DFT results

compound; symmetry; case; theory; result; experiment
NiSiSe; P213; -; DFT-PBE; "crystallographic density Dx 5.87 g/cm^3; ΔE vs. competing phases 215 meV per atom; cohesive energy per atom 4.27 eV per atom; electronic density of states at the Fermi level N(EF) 0.07 per eV per atom"; -
dipotassium disulfide; P-62m; -; hybrid DFT (HSE06); theoretical minimum direct energy gap 2.95 eV; -
KNiRuO4; P-1; -; r²SCAN+U; enthalpy of formation -1.4 eV per atom; -
Mn5Li3N8; R-3m; -; DFT (r2SCAN); "largest atom-resolved magnetic moment 3.00 μ_B; μ_0M_s 1.20 T; abs((N_↑ − N_↓)/(N_↑ + N_↓)) at EF 99 %; E(lowest non-FM order) − E(FM) 12 meV per magnetic atom"; -
Mn2Y2O5N; Pmn21; -; DFT (r2SCAN); enthalpy of formation -2.7 eV per atom; -
rubidium tetraperoxoniobate; I-42m; -; DFT (r2SCAN); "crystallographic density Dx 3.95 g/cm^3; ΔE vs. competing phases 78 meV per atom; cohesive energy per atom 4.14 eV per atom"; -
Ta2Mn3Ni; P4/mmm; -; r²SCAN with spin-orbit coupling in second variation; μ_orb of the most magnetic atom (r2SCAN) -0.010 μ_B; -
PdSeS; Pc; -; r²SCAN+rVV10; enthalpy of formation -0.3 eV per atom; -
TlIF6; R-3m; -; DFT (r2SCAN); clamped-ion permittivity ε∞ computed with the r2SCAN functional 2.76; -
C38-type manganese aluminum germanide; -; -; r²SCAN+rVV10; net magnetic moment μ 0.8 μ_B/atom; saturation moment per atom 0.567 μB (Cu2Sb type, spontaneous moment)
CoMn2Ge; Imm2; -; DFT (r2SCAN); enthalpy of formation -0.1 eV per atom; -
Zr5Te4; I4/m; -; DFT-PBE; net magnetic moment μ 0.0 μ_B/atom; -
Be2MoC2; P63/mmc; -; DFT-PBE; B0 265 GPa; -
C6Cl2F4; C2/m; -; r²SCAN+rVV10; "crystallographic density Dx 2.21 g/cm^3; ΔE vs. competing phases 240 meV per atom; cohesive energy per atom 5.04 eV per atom"; -
MnO2; Pbcn; -; r²SCAN+U+rVV10; net magnetic moment μ 0.0 μ_B/atom; -
RbLuO2; R-3m; -; hybrid DFT (HSE06); theoretical E_gap 5.0 eV; -
VIrO4; Pmmm; -; DFT (r2SCAN); enthalpy of formation -1.8 eV per atom; -
Mg2GeSiAs4; I-4; -; HSEsol; enthalpy of formation -0.4 eV per atom; -
Cs2TiI6; P-3m1; -; hybrid DFT (HSE06); theoretical E_gap 1.8 eV; Cs2TiI6 (Fm-3m): optical gap 1.02 eV (powder, indirect optical onset)
NaTlSi2O4(OH)4; P1; -; r²SCAN+rVV10; volume per atom 9 Å³ per atom; -
HgAgLuF6; P-6; -; hybrid DFT (HSE06); "theoretical minimum direct energy gap 3.31 eV; crystallographic density Dx 8.55 g/cm^3; ΔE vs. competing phases 9 meV per atom"; -
Sn4CoLa2; P-1; spin polarization neglected; DFT (r2SCAN); volume per atom 26 Å³ per atom; -
NiTiGe; P63mc; spin polarization neglected; DFT (r2SCAN); B0 157 GPa; -
Ti2Ta2GaC3; P63/mmc; -; DFT (r2SCAN); theoretical E_gap 0.0 eV; -